Relaxed structures from a DFT study of W on Sb's site in Sb2Se3 (Pnma)

They can include metastable forms and reference structures, such as a clean host or a free molecule. Learned potentials proposed many of the starting structures, and made any amorphous part.

A periodic cell (Sb47Se72W, charge +2, atomic moments summing to 0.8 μB), relaxed in r2SCAN+rVV10:
120
Lattice="0 11.9659 11.609 0 11.9659 -11.609 -12.0115 0 11.609" pbc="T T T"
Se -0.648 10.976 -7.292
Se -0.651 14.954 -7.29
Se -4.43 11.018 -6.365
Sb -1.718 8.976 -5.336
Sb -1.707 12.963 -5.299
Sb -6.319 10.984 -3.738
Se -2.55 6.982 -3.557
Se -2.507 10.971 -3.508
Se -2.514 14.95 -3.505
Se -8.515 10.956 -2.223
Sb -0.321 2.998 -1.997
Sb -0.385 6.983 -1.996
Sb -0.333 14.952 -1.958
Sb -0.384 18.937 -1.993
Sb -0.334 10.969 -1.95
Se -5.361 12.967 -1.46
Se -5.361 8.964 -1.439
Se -5.36 16.973 -1.439
Se -1.538 4.964 -0.62
Se -1.533 8.976 -0.597
Se -1.506 12.961 -0.575
Se -1.532 16.946 -0.599
Se -1.538 20.96 -0.617
Sb -7.761 12.967 -0.465
Sb -7.769 8.893 -0.421
Sb -4.287 6.943 0.392
Sb -4.292 19.013 0.381
Sb -4.235 10.956 0.505
Sb -4.232 14.992 0.508
Se -10.468 10.973 0.62
Se -6.637 6.943 1.533
Se -6.622 10.962 1.569
Se -6.62 14.979 1.568
Sb -11.663 12.967 1.963
Se -3.555 4.909 2.268
Se -3.471 8.975 2.293
Se -3.463 12.97 2.32
Se -3.473 16.968 2.289
Se -3.56 21.036 2.27
Se -9.474 8.985 3.54
Se -9.488 12.967 3.532
Se -9.477 16.946 3.542
Sb -5.715 8.882 3.668
Sb -5.736 12.968 3.683
Sb -5.715 17.065 3.666
Sb -5.749 4.915 3.984
Sb -5.754 21.03 3.987
Se -0.637 6.951 4.319
Se -0.628 10.96 4.301
Se -0.63 14.968 4.302
Se -0.634 18.972 4.313
Se -4.495 6.891 5.118
Se -4.497 19.054 5.118
Se -4.43 2.954 5.243
Se -4.552 10.937 5.163
Se -4.555 15.002 5.162
Sb -10.279 10.972 5.335
Sb -10.282 14.959 5.337
Sb -10.264 6.99 5.351
Sb -10.267 18.946 5.354
Sb -1.719 8.968 6.224
Sb -1.727 12.962 6.236
Sb -1.717 16.956 6.221
Sb -1.724 4.98 6.276
Se -7.591 12.969 6.37
Se -7.5 1.001 6.484
Se -7.505 4.962 6.457
Se -7.584 8.957 6.473
Se -7.589 16.974 6.476
Se -7.501 20.972 6.458
Se -11.362 5.006 7.294
Se -11.353 8.98 7.327
Se -11.335 12.962 7.337
Se -11.358 16.947 7.332
Sb -6.203 10.967 7.429
Sb -6.199 14.966 7.427
Sb -6.34 18.939 7.848
Sb -6.322 2.983 7.865
Sb -6.342 6.99 7.856
Se -2.489 10.953 8.03
Se -2.49 14.974 8.028
Se -2.551 6.982 8.054
Se -8.537 6.984 9.348
Se -8.514 3.014 9.387
Se -8.529 18.948 9.35
Se -8.286 14.68 9.55
Sb -0.323 10.958 9.618
Se -8.287 11.257 9.55
Se -5.063 12.964 9.719
Se -5.318 8.96 10.114
Se -5.317 16.98 10.126
W -7.044 12.969 10.837
Se -1.486 12.964 10.969
Sb -7.722 9.096 11.13
Sb -7.724 16.834 11.136
Sb -7.769 5.075 11.19
Sb -4.14 10.96 12.136
Sb -4.14 14.997 12.119
Se -10.467 2.99 12.226
Se -10.465 6.973 12.225
Se -10.433 10.95 12.249
Se -10.431 14.975 12.244
Se -10.463 18.957 12.225
Se -6.733 11.237 12.738
Se -6.726 14.7 12.74
Se -6.64 7.031 13.137
Sb -11.649 4.987 13.579
Sb -11.642 8.977 13.583
Sb -11.607 12.966 13.585
Sb -11.636 16.951 13.579
Sb -11.652 20.944 13.584
Se -3.492 12.972 13.909
Se -9.473 8.962 15.17
Se -9.449 12.962 15.186
Se -9.471 16.964 15.169
Sb -5.674 12.97 15.591
Sb -10.261 10.964 16.971
Sb -10.261 14.964 16.969
Se -11.364 8.957 18.906
Se -11.362 12.963 18.906

A periodic cell (Sb23Se36W, charge +3), relaxed in r2SCAN+rVV10 with forces of up to 0.10 eV/Å left:
60
Lattice="0 0 -11.609 0 -11.9659 0 -12.0115 0 0" pbc="T T T"
Sb -4.411 -9.06 -11.278
Se -10.073 -9.42 -11.169
Sb -4.35 -4.968 -11.203
Sb -4.431 -0.884 -11.23
Se -10.143 -0.706 -11.107
Se -10.455 -5.025 -10.94
Se -6.924 -9.196 -10.366
Se -6.959 -0.779 -10.344
Se -6.778 -4.98 -10.205
Sb -11.53 -10.998 -9.525
Se -3.692 -7.065 -9.455
Sb -11.485 -3.063 -9.469
Se -3.591 -10.959 -9.403
Sb -11.534 -6.92 -9.416
Se -3.691 -2.891 -9.428
Se -9.336 -7.067 -8.024
Se -9.328 -2.958 -8.017
Se -9.44 -10.977 -7.938
Sb -5.69 -10.924 -7.681
Sb -5.736 -6.975 -7.717
Se -0.44 -5.005 -7.669
Sb -5.744 -2.931 -7.696
Se -0.564 -8.961 -7.286
Se -0.555 -1.012 -7.326
Se -4.524 -4.945 -6.491
Se -4.483 -8.929 -6.413
Se -4.488 -0.949 -6.405
Sb -10.131 -5.007 -6.232
Sb -10.209 -1.02 -6.159
Sb -10.201 -8.994 -6.143
Sb -1.656 -10.977 -5.493
Sb -1.748 -6.994 -5.273
Se -7.535 -10.965 -5.165
Sb -1.771 -2.976 -5.239
Se -7.574 -7.029 -5.064
Se -7.573 -2.944 -5.074
Se -11.336 -6.903 -4.381
Se -11.333 -3.083 -4.392
Se -11.341 -10.981 -4.333
Sb -6.393 -4.991 -3.753
Sb -6.359 -9.036 -3.702
Sb -6.364 -0.939 -3.725
Se -2.473 -8.962 -3.602
Se -2.453 -1.005 -3.582
Se -2.509 -4.979 -3.482
Se -8.609 -4.997 -2.264
Se -8.556 -9.168 -2.146
Se -8.554 -0.791 -2.121
Sb -0.34 -8.969 -1.998
Sb -0.29 -0.98 -1.961
Sb -0.331 -4.961 -1.869
Se -5.447 -6.975 -1.522
Se -5.443 -2.99 -1.532
Se -5.81 -10.969 -1.396
Se -1.516 -10.96 -0.678
Se -1.486 -7.009 -0.583
Se -1.475 -2.909 -0.571
Sb -7.829 -6.992 -0.456
Sb -7.811 -3.061 -0.456
W -8.183 -11.006 -0.263

A periodic cell (Sb23Se36W, charge +1, atomic moments summing to 1.7 μB), relaxed in r2SCAN+rVV10 with forces of up to 0.14 eV/Å left:
60
Lattice="0 0 -11.609 0 -11.9659 0 -12.0115 0 0" pbc="T T T"
Sb -4.193 -8.965 -11.229
Sb -4.317 -4.962 -11.198
Sb -4.202 -0.955 -11.232
Se -10.471 -9.072 -10.99
Se -10.513 -5.053 -10.995
Se -10.511 -1.054 -10.971
Se -6.759 -9.147 -10.414
Se -6.76 -0.751 -10.401
Se -6.733 -4.988 -10.185
Sb -11.71 -11.021 -9.643
Sb -11.667 -7.049 -9.635
Sb -11.705 -3.045 -9.62
Se -3.521 -10.946 -9.382
Se -3.599 -7.016 -9.382
Se -3.635 -2.935 -9.381
Se -9.521 -7.019 -8.052
Se -9.544 -3.028 -8.055
Se -9.552 -10.998 -8.042
Sb -5.706 -10.934 -7.771
Sb -5.75 -6.974 -7.759
Sb -5.783 -2.946 -7.735
Se -0.678 -8.983 -7.278
Se -0.676 -5.017 -7.304
Se -0.684 -1.026 -7.296
Se -4.56 -4.947 -6.503
Se -4.518 -0.949 -6.461
Se -4.512 -8.951 -6.445
Sb -10.309 -5.026 -6.257
Sb -10.314 -1.03 -6.251
Sb -10.305 -9.019 -6.246
Sb -1.756 -10.966 -5.354
Sb -1.767 -6.988 -5.353
Sb -1.768 -2.987 -5.35
Se -7.565 -10.972 -5.195
Se -7.58 -7.006 -5.117
Se -7.59 -2.95 -5.127
Se -11.391 -10.992 -4.311
Se -11.412 -6.985 -4.295
Se -11.404 -3.024 -4.31
Sb -6.361 -8.999 -3.822
Sb -6.399 -4.983 -3.765
Sb -6.363 -0.97 -3.829
Se -2.518 -8.984 -3.55
Se -2.571 -4.987 -3.552
Se -2.523 -0.998 -3.551
Se -8.577 -4.946 -2.241
Se -8.459 -9.202 -2.106
Se -8.452 -0.745 -2.067
Sb -0.351 -8.949 -1.982
Sb -0.416 -4.974 -1.98
Sb -0.361 -0.995 -1.967
Se -5.289 -10.951 -1.566
Se -5.38 -6.95 -1.541
Se -5.377 -2.988 -1.523
Se -1.53 -10.945 -0.623
Se -1.578 -6.981 -0.617
Se -1.594 -2.948 -0.613
W -7.465 -10.928 -0.497
Sb -7.757 -6.967 -0.465
Sb -7.755 -2.94 -0.453

A periodic cell (Sb47Se72W, charge +1, atomic moments summing to 1.7 μB), relaxed in r2SCAN+rVV10:
120
Lattice="0 11.9659 11.609 0 11.9659 -11.609 -12.0115 0 11.609" pbc="T T T"
Se -0.631 10.974 -7.312
Se -0.64 14.969 -7.301
Sb -1.728 8.982 -5.362
Sb -1.731 12.972 -5.356
Sb -6.376 10.981 -3.8
Se -2.532 6.992 -3.562
Se -2.514 10.974 -3.557
Se -2.52 14.956 -3.549
Se -8.544 10.985 -2.246
Sb -0.345 3.013 -1.989
Sb -0.374 6.995 -1.982
Sb -0.355 10.97 -1.971
Sb -0.355 14.953 -1.976
Sb -0.379 18.936 -1.979
Se -5.377 8.988 -1.485
Se -5.373 12.983 -1.481
Se -5.379 16.984 -1.488
Se -1.542 4.997 -0.619
Se -1.551 8.987 -0.616
Se -1.544 12.961 -0.622
Se -1.54 16.941 -0.609
Se -1.54 20.947 -0.614
Sb -7.763 8.989 -0.434
Sb -7.76 12.98 -0.432
Sb -4.276 6.991 0.434
Sb -4.273 10.989 0.446
Sb -4.269 14.989 0.443
Sb -4.275 18.995 0.429
Se -10.469 10.974 0.624
Se -6.676 6.956 1.469
Se -6.659 10.978 1.507
Se -6.656 14.99 1.503
Sb -11.647 12.976 1.983
Se -3.554 4.949 2.23
Se -3.51 16.999 2.249
Se -3.565 21.03 2.222
Se -3.517 8.972 2.259
Se -3.488 12.984 2.253
Se -9.473 8.979 3.553
Se -9.478 12.978 3.553
Se -9.485 16.967 3.559
Sb -5.684 9.006 3.815
Sb -5.661 12.996 3.814
Sb -5.676 16.985 3.798
Sb -5.696 4.996 3.865
Sb -5.705 20.991 3.863
Se -0.648 6.988 4.318
Se -0.652 10.974 4.324
Se -0.642 14.961 4.317
Se -0.628 18.944 4.293
Se -4.5 19.025 5.142
Se -4.473 2.99 5.186
Se -4.503 6.958 5.155
Se -4.482 10.979 5.166
Se -4.48 15.006 5.162
Se -4.472 22.994 5.176
Sb -10.263 6.986 5.352
Sb -10.264 10.976 5.351
Sb -10.272 14.966 5.359
Sb -10.279 18.952 5.365
Sb -1.736 16.956 6.245
Sb -1.743 4.994 6.255
Sb -1.747 8.988 6.258
Sb -1.747 12.976 6.251
Se -7.542 1.014 6.434
Se -7.544 5.002 6.448
Se -7.541 12.983 6.433
Se -7.553 20.955 6.445
Se -7.563 9.032 6.491
Se -7.558 16.932 6.481
Se -11.373 5.005 7.296
Se -11.362 8.981 7.289
Se -11.363 12.966 7.303
Se -11.379 16.956 7.307
Sb -6.372 3.002 7.817
Sb -6.375 7.004 7.811
Sb -6.326 11.013 7.777
Sb -6.321 14.948 7.773
Sb -6.367 18.944 7.8
Se -2.545 6.98 8.059
Se -2.522 10.98 8.058
Se -2.515 14.974 8.052
Se -8.544 3.014 9.367
Se -8.54 7.02 9.37
Se -8.536 18.961 9.359
Se -8.405 11.228 9.537
Se -8.409 14.749 9.523
Sb -0.35 10.963 9.623
Se -5.351 9.004 10.086
Se -5.278 12.993 10.056
Se -5.338 16.976 10.079
Se -1.495 12.978 10.991
Sb -7.729 9.022 11.149
W -7.46 13.005 11.127
Sb -7.718 16.968 11.137
Sb -7.763 5.013 11.178
Sb -4.182 11.02 11.969
Sb -4.18 14.966 11.978
Se -10.469 3.011 12.235
Se -10.48 7.003 12.228
Se -10.465 10.983 12.233
Se -10.442 14.921 12.222
Se -10.475 18.936 12.223
Se -6.727 11.214 12.804
Se -6.727 14.775 12.811
Se -6.671 7.05 13.077
Sb -11.649 5.006 13.596
Sb -11.657 8.996 13.594
Sb -11.657 12.965 13.586
Sb -11.627 16.933 13.585
Sb -11.643 20.942 13.596
Se -3.501 12.991 13.824
Se -9.496 8.983 15.172
Se -9.502 12.96 15.18
Se -9.473 16.945 15.167
Sb -5.659 12.996 15.464
Sb -10.28 10.969 16.979
Sb -10.272 14.959 16.975
Se -11.383 8.972 18.919
Se -11.382 12.972 18.917

A periodic cell (Sb23Se36W, charge +1, atomic moments summing to 1.7 μB), relaxed in r2SCAN+rVV10 with forces of up to 0.21 eV/Å left:
60
Lattice="0 0 -11.609 0 -11.9659 0 -12.0115 0 0" pbc="T T T"
Sb -4.061 -8.924 -11.192
Sb -4.319 -4.973 -11.189
Sb -4.254 -1.018 -11.055
Se -10.5 -5.032 -10.988
Se -10.471 -1.043 -10.975
Se -10.457 -9.012 -10.95
Se -6.634 -9.209 -10.449
Se -6.809 -0.779 -10.354
Se -6.674 -5.025 -10.08
Sb -11.692 -3.024 -9.651
Sb -11.674 -11.002 -9.64
Sb -11.682 -7.025 -9.627
Se -3.473 -10.963 -9.323
Se -3.52 -7.054 -9.329
Se -3.577 -2.934 -9.313
Se -9.523 -10.98 -8.035
Se -9.523 -6.991 -8.047
Se -9.538 -3.011 -8.049
Sb -5.685 -10.947 -7.763
Sb -5.717 -6.982 -7.784
Sb -5.785 -2.987 -7.701
Se -0.669 -8.97 -7.281
Se -0.668 -4.983 -7.276
Se -0.664 -1.002 -7.28
Se -4.532 -4.979 -6.509
Se -4.512 -0.971 -6.434
Sb -10.301 -8.994 -6.251
Se -4.525 -8.963 -6.35
Sb -10.295 -5.003 -6.251
Sb -10.294 -1.02 -6.247
Sb -1.733 -10.963 -5.331
Sb -1.747 -6.963 -5.337
Sb -1.745 -2.967 -5.347
Se -7.563 -11.043 -5.191
Se -7.575 -7.049 -5.116
Se -7.557 -3.01 -5.144
Se -11.366 -10.969 -4.292
Se -11.393 -6.966 -4.281
Se -11.383 -3.006 -4.298
Sb -6.358 -9.054 -3.915
Sb -6.295 -1.043 -3.883
Sb -6.399 -5.028 -3.711
Se -2.474 -8.966 -3.53
Se -2.558 -4.965 -3.544
Se -2.485 -0.984 -3.53
Se -8.578 -5.012 -2.243
Se -8.366 -0.818 -2.095
Se -8.423 -9.266 -2.014
Sb -0.306 -8.937 -1.972
Sb -0.402 -4.943 -1.969
Sb -0.313 -0.975 -1.96
Se -5.127 -10.949 -1.677
Se -5.332 -6.96 -1.481
Se -5.37 -3.048 -1.466
W -7.227 -10.995 -0.619
Se -1.476 -10.931 -0.604
Se -1.555 -6.964 -0.611
Se -1.571 -2.917 -0.603
Sb -7.792 -3.002 -0.477
Sb -7.712 -7.08 -0.386

A periodic cell (Sb23Se36W, charge -1, atomic moments summing to 1.7 μB), relaxed in r2SCAN+rVV10 with forces of up to 0.14 eV/Å left:
60
Lattice="0 0 -11.609 0 -11.9659 0 -12.0115 0 0" pbc="T T T"
Se -9.866 -0.483 -11.422
Sb -4.358 -8.88 -11.321
Sb -4.317 -0.769 -11.301
Sb -4.301 -4.837 -11.222
Se -10.213 -9.304 -11.028
Se -10.413 -5.025 -10.877
Se -6.846 -9.002 -10.374
Se -6.794 -0.674 -10.375
Se -6.694 -4.853 -10.182
Sb -11.337 -7.163 -9.773
Sb -11.591 -11.64 -9.648
Se -3.519 -10.811 -9.462
Se -3.599 -6.929 -9.461
Se -3.613 -2.796 -9.451
Sb -11.865 -2.813 -9.365
Se -9.581 -3.041 -8.001
Se -9.548 -11.235 -7.928
Se -9.381 -7.154 -7.939
Sb -5.648 -10.814 -7.802
Sb -5.677 -6.861 -7.787
Sb -5.719 -2.848 -7.775
Se -0.677 -9.097 -7.174
Se -0.659 -5.174 -7.19
Se -0.681 -1.193 -7.054
Se -4.436 -8.83 -6.468
Se -4.488 -4.835 -6.516
Se -4.419 -0.846 -6.539
Sb -10.291 -9.174 -6.191
Sb -10.28 -5.181 -6.191
Sb -10.237 -1.202 -6.088
Sb -1.696 -7.121 -5.307
Sb -1.767 -10.994 -5.239
Se -7.457 -10.881 -5.215
Sb -1.751 -3.187 -5.239
Se -7.49 -2.823 -5.155
Se -7.52 -6.925 -5.128
Se -11.383 -11.091 -4.215
Se -11.324 -7.111 -4.236
Se -11.387 -3.2 -4.168
Sb -6.392 -4.903 -3.765
Sb -6.222 -0.855 -3.835
Sb -6.36 -8.91 -3.739
Se -2.514 -1.113 -3.478
Se -2.461 -9.081 -3.415
Se -2.493 -5.147 -3.383
Se -8.595 -4.843 -2.316
Se -8.387 -0.71 -2.279
Se -8.536 -8.986 -2.184
Sb -0.312 -1.081 -2.012
Sb -0.222 -9.099 -1.881
Sb -0.294 -5.084 -1.858
Se -5.449 -6.826 -1.558
Se -5.355 -2.88 -1.563
Se -5.604 -10.838 -1.471
Se -1.461 -11.081 -0.573
Se -1.42 -7.144 -0.485
Sb -7.862 -6.811 -0.467
Se -1.396 -3.027 -0.5
Sb -7.762 -2.777 -0.509
W -7.939 -10.777 -0.389

A periodic cell (Sb23Se36W, charge -1, atomic moments summing to 1.5 μB), relaxed in r2SCAN+rVV10 with forces of up to 0.16 eV/Å left:
60
Lattice="0 0 -11.609 0 -11.9659 0 -12.0115 0 0" pbc="T T T"
Sb -4.091 -0.931 -11.182
Sb -4.227 -8.802 -11.106
Sb -4.268 -4.932 -11.107
Se -10.519 -5.151 -10.963
Se -10.497 -9.088 -10.928
Se -10.462 -1.171 -10.945
Se -6.836 -9.213 -10.656
Se -6.52 -0.828 -10.174
Se -6.671 -4.865 -10.066
Sb -11.686 -11.113 -9.651
Sb -11.776 -7.121 -9.636
Sb -11.705 -3.127 -9.618
Se -3.461 -10.818 -9.348
Se -3.601 -6.952 -9.317
Se -3.441 -2.995 -9.256
Se -9.514 -11.084 -8.053
Se -9.575 -7.109 -8.068
Se -9.524 -3.114 -8.069
Sb -5.718 -2.88 -7.981
Sb -5.634 -10.769 -7.727
Sb -5.866 -6.921 -7.454
Se -0.675 -9.086 -7.269
Se -0.685 -5.089 -7.287
Se -0.68 -1.106 -7.301
Se -4.545 -0.828 -6.451
Se -4.546 -4.943 -6.43
Sb -10.296 -9.118 -6.259
Se -4.453 -8.876 -6.309
Sb -10.256 -5.162 -6.26
Sb -10.295 -1.139 -6.272
Sb -1.725 -3.121 -5.385
Sb -1.755 -11.065 -5.3
Sb -1.744 -7.066 -5.349
Se -7.627 -6.67 -5.281
Se -7.597 -10.913 -5.218
Se -7.646 -2.843 -5.213
Se -11.366 -11.07 -4.277
Se -11.36 -7.083 -4.303
Se -11.37 -3.099 -4.316
Sb -6.348 -0.908 -4.028
Sb -6.443 -4.851 -3.867
Sb -6.504 -9.169 -3.455
Se -2.476 -9.049 -3.519
Se -2.503 -5.069 -3.542
Se -2.45 -1.116 -3.539
Se -8.574 -4.804 -2.244
Se -8.714 -8.954 -2.082
Sb -0.28 -9.018 -1.987
Sb -0.333 -5.042 -1.971
Sb -0.265 -1.086 -1.98
Se -8.379 -0.559 -2.007
Se -4.73 -11.138 -1.606
Se -5.408 -6.821 -1.526
Se -5.27 -2.88 -1.429
W -7.017 -10.653 -1.11
Se -1.387 -11.041 -0.594
Se -1.542 -7.037 -0.641
Se -1.53 -3.046 -0.621
Sb -7.811 -6.795 -0.501
Sb -7.62 -2.732 -0.34

A periodic cell (Sb23Se36W, charge -2, atomic moments summing to 2.5 μB), relaxed in r2SCAN+rVV10 with forces of up to 0.24 eV/Å left:
60
Lattice="0 0 -11.609 0 -11.9659 0 -12.0115 0 0" pbc="T T T"
Se -9.891 -9.807 -11.547
Sb -4.18 -8.852 -11.309
Sb -4.259 -0.806 -11.327
Sb -4.323 -4.794 -11.199
Se -10.456 -1.411 -10.958
Se -10.519 -5.371 -10.846
Se -6.67 -8.999 -10.399
Se -6.783 -0.63 -10.415
Se -6.688 -4.868 -10.11
Sb -11.581 -10.545 -9.739
Sb -11.713 -3.296 -9.719
Se -3.462 -10.847 -9.449
Sb -11.898 -7.391 -9.379
Se -3.535 -6.888 -9.432
Se -3.614 -2.764 -9.406
Se -9.535 -10.943 -7.96
Se -9.63 -7.185 -7.99
Se -9.57 -3.121 -7.988
Sb -5.613 -10.807 -7.83
Sb -5.668 -6.828 -7.828
Sb -5.715 -2.821 -7.751
Se -0.725 -1.065 -7.152
Se -0.729 -5.07 -7.094
Se -0.698 -9.038 -6.986
Se -4.397 -8.812 -6.525
Se -4.501 -4.814 -6.506
Se -4.45 -0.833 -6.457
Sb -10.324 -1.107 -6.255
Sb -10.331 -5.072 -6.171
Sb -10.251 -9.087 -6.093
Sb -1.767 -11.15 -5.159
Se -7.421 -10.843 -5.18
Sb -1.768 -7.049 -5.204
Se -7.489 -6.907 -5.185
Sb -1.74 -3.046 -5.218
Se -7.555 -2.813 -5.121
Se -11.33 -3.077 -4.228
Se -11.368 -11.094 -4.143
Se -11.403 -7.012 -4.116
Sb -6.181 -8.861 -3.876
Sb -6.436 -4.859 -3.761
Sb -6.307 -0.865 -3.752
Se -2.49 -9.063 -3.407
Se -2.512 -5.018 -3.365
Se -2.432 -1.1 -3.345
Se -8.298 -8.941 -2.279
Se -8.614 -4.864 -2.269
Se -8.47 -0.668 -2.119
Sb -0.223 -9.087 -2.018
Sb -0.303 -5.09 -1.851
Sb -0.145 -1.096 -1.706
Se -5.266 -10.823 -1.591
Se -5.338 -6.789 -1.531
Se -5.379 -2.883 -1.54
Se -1.424 -10.977 -0.517
W -7.567 -10.782 -0.508
Se -1.445 -7.114 -0.539
Sb -7.752 -6.897 -0.492
Se -1.528 -3.053 -0.49
Sb -7.831 -2.763 -0.437

A periodic cell (Sb47Se72W, charge -2, atomic moments summing to 2.5 μB), relaxed in r2SCAN+rVV10:
120
Lattice="0 11.9659 11.609 0 11.9659 -11.609 -12.0115 0 11.609" pbc="T T T"
Se -0.633 10.854 -7.261
Se -0.597 14.842 -7.308
Sb -1.717 12.82 -5.279
Sb -1.767 8.908 -5.243
Sb -6.367 10.979 -3.738
Se -2.492 14.852 -3.522
Se -2.59 7.024 -3.403
Se -2.443 10.947 -3.44
Se -8.542 10.978 -2.186
Sb -0.245 14.8 -2.061
Sb -0.372 6.924 -1.953
Sb -0.381 2.904 -1.939
Sb -0.269 18.769 -1.832
Sb -0.207 10.919 -1.716
Se -5.405 16.976 -1.466
Se -5.394 8.97 -1.446
Se -5.371 12.961 -1.429
Se -1.53 4.946 -0.56
Se -1.491 12.966 -0.565
Se -1.42 16.736 -0.573
Se -1.532 20.763 -0.576
Se -1.56 8.991 -0.511
Sb -7.782 8.919 -0.39
Sb -7.756 12.972 -0.392
Sb -4.327 19.086 0.432
Sb -4.289 6.945 0.48
Sb -4.254 10.949 0.505
Sb -4.254 15 0.485
Se -10.491 10.787 0.686
Se -6.672 6.944 1.528
Se -6.632 10.946 1.582
Se -6.626 14.977 1.565
Sb -11.669 12.831 2.074
Se -3.569 4.909 2.241
Se -3.466 17.024 2.23
Se -3.612 21.089 2.182
Se -3.495 8.945 2.314
Se -3.436 12.968 2.266
Se -9.519 8.783 3.598
Se -9.453 12.829 3.564
Se -9.475 16.883 3.576
Sb -5.673 8.953 3.828
Sb -5.62 12.97 3.814
Sb -5.65 17.013 3.764
Sb -5.693 4.967 3.886
Sb -5.691 21.019 3.868
Se -0.641 6.879 4.381
Se -0.733 10.933 4.415
Se -0.744 18.856 4.489
Se -0.726 14.943 4.599
Se -4.418 15.013 5.107
Se -4.482 19.061 5.145
Se -4.459 2.971 5.198
Se -4.505 6.909 5.203
Se -4.476 10.946 5.196
Se -4.455 23.002 5.194
Sb -10.352 6.914 5.447
Sb -10.256 10.841 5.354
Sb -10.257 14.846 5.4
Sb -10.241 18.882 5.353
Sb -1.718 8.863 6.248
Sb -1.72 4.908 6.311
Sb -1.814 12.782 6.404
Se -7.474 13.011 6.424
Sb -1.807 16.869 6.391
Se -7.49 16.979 6.422
Se -7.54 0.993 6.477
Se -7.562 4.941 6.453
Se -7.586 9.002 6.517
Se -7.543 20.992 6.455
Se -11.303 12.864 7.308
Se -11.317 16.835 7.297
Se -11.351 8.907 7.353
Se -11.473 4.965 7.533
Sb -6.194 14.997 7.691
Sb -6.389 2.987 7.85
Sb -6.356 10.995 7.833
Sb -6.368 18.982 7.814
Sb -6.442 6.984 7.881
Se -2.453 6.837 8.114
Se -2.543 10.792 8.151
Se -2.582 14.863 8.191
Se -8.323 14.92 9.283
Se -8.545 18.978 9.348
Se -8.547 2.978 9.425
Se -8.617 6.955 9.379
Se -8.497 11.228 9.47
Sb -0.334 10.838 9.681
Se -5.326 13.014 10.013
Se -5.445 8.992 10.075
Se -5.346 17.011 10.107
Se -1.508 12.803 11.059
W -7.645 13.098 11.075
Sb -7.781 16.876 11.1
Sb -7.78 5.07 11.21
Sb -7.885 9.192 11.188
Se -9.933 14.172 11.658
Sb -4.322 11.106 11.858
Sb -4.237 14.957 11.914
Se -10.454 10.714 12.225
Se -10.497 2.877 12.307
Se -10.478 6.86 12.29
Se -10.525 18.688 12.304
Se -6.846 11.257 12.775
Se -6.707 14.832 12.822
Se -6.693 7.048 13.131
Sb -11.711 8.883 13.51
Sb -11.586 13.441 13.494
Sb -11.673 20.7 13.545
Sb -11.665 4.874 13.65
Se -3.566 12.971 13.786
Sb -11.909 16.529 13.845
Se -9.543 8.964 15.196
Se -9.552 13.038 15.244
Se -9.629 16.775 15.196
Sb -5.669 12.998 15.475
Sb -10.343 10.9 16.994
Sb -10.252 14.898 17.076
Se -11.354 8.888 18.908
Se -11.441 12.863 19.058

A periodic cell (Sb23Se36W, charge -2, atomic moments summing to 2.2 μB), relaxed in r2SCAN+rVV10 with forces of up to 0.14 eV/Å left:
60
Lattice="0 0 -11.609 0 -11.9659 0 -12.0115 0 0" pbc="T T T"
Se -9.908 -9.407 -11.365
Sb -4.321 -9.079 -11.332
Sb -4.328 -0.972 -11.319
Sb -4.326 -5.009 -11.193
Se -9.989 -0.648 -11.069
Se -10.514 -5.172 -10.857
Se -6.804 -9.192 -10.387
Se -6.82 -0.862 -10.394
Se -6.724 -5.036 -10.16
Sb -11.619 -10.576 -9.837
Sb -11.617 -3.063 -9.781
Se -3.521 -10.997 -9.47
Sb -11.92 -7.181 -9.508
Se -3.617 -7.093 -9.46
Se -3.647 -2.957 -9.429
Se -9.575 -10.821 -7.952
Se -9.657 -7.021 -8.028
Se -9.512 -2.953 -7.991
Sb -5.648 -10.978 -7.795
Sb -5.73 -7.01 -7.808
Sb -5.745 -2.984 -7.752
Se -0.709 -4.889 -7.169
Se -0.706 -0.921 -7.161
Se -0.724 -8.888 -7.031
Se -4.428 -8.969 -6.523
Se -4.525 -4.996 -6.519
Se -4.42 -1.002 -6.513
Sb -10.299 -0.939 -6.256
Sb -10.267 -8.913 -6.157
Sb -10.31 -4.918 -6.231
Sb -1.777 -6.876 -5.251
Sb -1.728 -2.918 -5.278
Se -7.425 -11.031 -5.206
Sb -1.761 -10.949 -5.235
Se -7.521 -7.096 -5.159
Se -7.527 -2.971 -5.137
Se -11.397 -10.92 -4.152
Se -11.435 -6.864 -4.152
Se -11.362 -2.928 -4.211
Sb -6.256 -9.066 -3.813
Sb -6.433 -5.025 -3.788
Sb -6.279 -1.02 -3.744
Se -2.517 -8.91 -3.44
Se -2.54 -4.865 -3.384
Se -2.451 -0.945 -3.378
Se -8.425 -9.174 -2.273
Se -8.626 -5.023 -2.309
Se -8.486 -0.901 -2.214
Sb -0.275 -8.883 -2.013
Sb -0.331 -4.923 -1.879
Sb -0.194 -0.912 -1.922
Se -5.389 -6.985 -1.558
Se -5.579 -11.024 -1.488
Se -5.446 -3.055 -1.545
Se -1.427 -10.839 -0.558
Sb -7.783 -7.07 -0.494
Se -1.502 -6.933 -0.543
Sb -7.872 -2.989 -0.478
Se -1.436 -2.876 -0.474
W -7.951 -11.04 -0.409
